[hybrid DFT (HSE06)] ilmenite-type ZnSnO3: calculated lowest direct bandgap = 3.449 eV, hole effective mass (harmonic mean over directions) = 2.632 m_e; vs measured: band gap 3.7 eV (powder, optical absorption)
[BEEF-vdW] Ga7AlTeSe7 [#156], +1% axial strain in the [1-100] direction: calculated lowest direct bandgap = 0.628 eV
[DFT (r2SCAN)] ordered Nb3In0.25Al0.75 [#47], +1.5% axial strain in the [010] direction: volume per atom = 18 Å³ per atom
[PET-OMAD-S (machine-learned potential)] HfPd4Al3 [#166]: enthalpy of formation = -0.8 eV per atom
[r2SCAN0] MgCdS2 [P4/mmm]: calculated lowest direct bandgap = 3.599 eV
[WC] BeHgZn2S4 [#160]: calculated lowest direct bandgap = 0.951 eV
[MACE-MPA-0 (machine-learned potential)] Al5B2P2As5 [R3m]: K0 = 85 GPa
[DFT-LDA] BaSrMgH6 [#156]: enthalpy of formation = -0.6 eV per atom